{"compound": "Mg-Y-Al compound Mg2Y3Al", "space_group": "P-3m1", "method": "WC", "remark": "doubtful: it includes the strain energy of another functional's geometry", "formation energy [eV per atom]": -0.23}
{"compound": "BaSrAu2Si2 (barium strontium gold silicide)", "space_group": "P-6m2", "system": "SL with (m, n) = (1, 1)", "method": "SevenNet-l3i5 (machine-learned potential)", "formation energy [eV per atom]": -0.62}
{"compound": "Hf-Zr-Fe compound HfZrFe7", "space_group": "Cm", "system": "SL with (m, n) = (1, 1)", "method": "mBEEF", "remark": "doubtful: it includes the strain energy of another functional's geometry", "formation energy [eV per atom]": -0.16}
{"compound": "Eu2Zn4Si3Ge", "space_group": "Amm2", "method": "GGA-PBEsol", "formation energy [eV per atom]": -0.44}
{"compound": "Ir-Al compound IrAl2", "space_group": "Fm-3m", "method": "BEEF-vdW", "formation energy [eV per atom]": -0.68}
{"compound": "PrCuO3 (praseodymium copper oxide)", "space_group": "R-3c", "method": "GGA-PBEsol", "formation energy [eV per atom]": -2.11}
{"compound": "B2 MgLi", "space_group": "Pm-3m", "method": "TM", "remark": "doubtful: it includes the strain energy of another functional's geometry", "formation energy [eV per atom]": -0.06}
{"compound": "Mn3Fe3Ge2 (manganese iron germanide)", "space_group": "Pmmn", "system": "SL with (m, n) = (2, 2)", "method": "GGA-PBEsol", "remark": "doubtful", "formation energy [eV per atom]": -0.14}
{"compound": "AlB2-type vanadium diboride", "expt.": "formation enthalpy -203.7 kJ/mol (298 K, phase equilibria)", "method": "PET-MAD-S 1.6 (machine-learned potential)", "formation energy [eV per atom]": -0.80}
{"compound": "Sn3Ge3S2Se2Te2", "space_group": "Pmm2", "system": "SL with (m, n) = (1, 1)", "method": "PET-OMat-S (machine-learned potential)", "formation energy [eV per atom]": -0.24}
{"compound": "inverse Heusler Fe2CoGe", "method": "LAK", "remark": "doubtful: it includes the strain energy of another functional's geometry", "formation energy [eV per atom]": 0.03}
{"compound": "YScC3N6", "space_group": "Cm", "system": "1 + 1 superlattice", "method": "r²SCAN", "formation energy [eV per atom]": -0.93}